Computed values

formula & symmetry & case & functional & computed electronic band gap [eV] & lab value \\
\hline
chalcopyrite magnesium silicon arsenide & - & - & RS-DDH & 1.82 & band gap 1.83 eV \\
ZrVB$_{4}$ & Immm & fixed TaVB$_{4}$ cell & HSE & 0.00 & - \\
CsMgCuSe$_{2}$ & Cmme & - & HSE & 3.38 & - \\
Ga$_{3}$P$_{2}$As & P3m1 & (0001) plane strained biaxially by +3%, remaining dimensions unchanged & r²SCAN & 1.19 & - \\